Computed values

We ran PBE on the point defect W<sub>Mo</sub> in KMo<sub>3</sub>Te<sub>3</sub> (P6<sub>3</sub>/m) (x_W = 16.7%) and found that its computed E<sub>LUMO</sub> − E<sub>HOMO</sub> is 0.000 eV.
When In<sub>2</sub>Ga<sub>4</sub>PSb<sub>5</sub> (Pm) is calculated with PBE, the a is 7.652 angstrom, the cell length b is 4.406 angstrom and the c-axis length is 10.84 angstrom.
In the lab, SnO2 (P42/mnm) shows an ionisation energy of 8.6 eV. When a (110) slab of anatase-type SnO<sub>2</sub> (4.3 Å thick film) is calculated with HSE06@PBE, the valence band maximum below the vacuum level is 7.75 eV.
When a (11-20) slab of SnSiGe<sub>2</sub> (P3m1) (slab thickness 8.2 Å, H-passivated) is calculated with LDA, the valence band maximum below the vacuum level is 4.83 eV.
We ran SevenNet-0+D3(BJ) (machine-learned potential) on a neutral Ga-site vacancy (site 1 of 2) in InGaAl2N4 (Cm) (32-atom host supercell, chemical potentials taken from the elemental phases) and found that its formation energy is 7.48 eV.
We ran PBEsol on GaAlO<sub>3</sub> (R32) and found that its heat of formation is -2.50 eV/atom.
When a (11-20) slab of O3-KCrS<sub>2</sub> (7.2 Å thick film) is calculated with PBE, the net magnetic moment μ is 0.75 μB per atom.
When a (11-20) slab of GaAlNAs (R3m) (5.4 Å thick film) is calculated with r2SCAN, the valence band maximum below the vacuum level is 5.24 eV.
When LiCoF4 (P21/c) is measured, the ordered moment is 3.62 μB (for Co, at 2 K, by neutron diffraction, on a powder). We ran WC on LiCoF<sub>4</sub> (P2<sub>1</sub>/c) (remark: not the ground state) and found that its highest spin moment of any atom is 3.077 μ_B.
We ran PBEsol on a (11-20) slab of InGaSbAs (P3m1) (6.4 Å thick film) and found that its ⟨d<sub>NN</sub>⟩ is 2.563 angstrom, its vertical distance between the film's topmost and bottommost nuclei is 5.117 angstrom and its closest atom–atom distance is 2.456 angstrom.
When the point defect Bi<sub>Sn</sub> in HfSnS<sub>2</sub>Se<sub>2</sub> (P3m1) (1-in-4 replacement) is calculated with LDA+U (remark: doubtful), the cell spin magnetic moment is 0.414 μ_B and the highest spin moment of any atom is 0.042 μ_B.
We ran PET-OMat-S (machine-learned potential) on a neutral C vacancy (next to 2 Ta and 4 Ti) in TiTaC2 (P4/mmm) (32-atom cell, from the pure elements) and found that its formation energy is 0.55 eV.
When GaTe (C2/m) is measured, the ionisation energy is 4.95 eV. When a nanosheet of ε-GaTe (3-layer) is calculated with PBE+D3(BJ), the valence band maximum below the vacuum level is 4.68 eV.
We ran LDA on S substituting for N in Zr2CN (Pmmm) (under +3% of biaxial strain in the (100) plane ({110} on the underlying cubic axes), 1 in 8) and found that its N(E) within ~0.4 eV of E<sub>F</sub> is 0.267 states/eV per atom.
We ran RPBE on a (101) slab of SrCu<sub>2</sub>As<sub>2</sub> (I4/mmm) (11.6 Å thick film) and found that its N(E) within ~0.2 eV of E<sub>F</sub> is 0.347 states/eV per atom.
When the point defect Ta<sub>Nb</sub> in NbMoN<sub>2</sub> (Pmm2) (1-in-8 replacement) is calculated with PET-OMat-S (machine-learned potential), the energy of substitution is -0.18 eV.
When a neutral Cd vacancy (next to 3 Se and 1 Te) in Cd4SSe2Te (P3m1) (32-atom cell, from the pure elements) is calculated with PET-MAD-S 1.6 (machine-learned potential), the formation energy is 2.93 eV.
We ran PBE on a (110) slab of HfNbCN (P4/mmm) (6.7 Å thick film) and found that its N(E) within ~0.2 eV of E<sub>F</sub> is 0.442 states/eV per atom.
We ran rev-vdW-DF2 on the point defect N<sub>C</sub><sup>0</sup> in HfZr<sub>2</sub>CN<sub>2</sub> (P-3m1) (24-atom supercell, referenced to the pure elements) (remark: doubtful: it includes the strain energy of another functional's geometry) and found that its formation energy is -1.95 eV.
Experimentally, Pt (Fm-3m) has a volume of 15.09 Å³/atom (diffraction). When Pt (Fm-3m) is calculated with PBEsol, the cell volume per atom is 15.0 Å3/atom.
When a nanosheet of NbSe<sub>2</sub>Br<sub>2</sub> (P-1) (2-layer) is calculated with PBE+D3(BJ), the cleaving energy is 0.31 J/m².
We ran r2SCAN on the (111) surface of fluorite-type CoSi2 (Fm-3m) (15.5 Å film) and found that its N(E) within ~0.2 eV of E<sub>F</sub> is 0.436 states/eV per atom.
We ran optB88-vdW on a sheet of MoReS4 (Cm) (1 layer) and found that its heat of formation is -0.69 eV/atom.
We ran r2SCAN+rVV10 on BiSbSeTe<sub>2</sub> (R3m) and found that its computed band gap E<sub>g</sub> is 0.16 eV.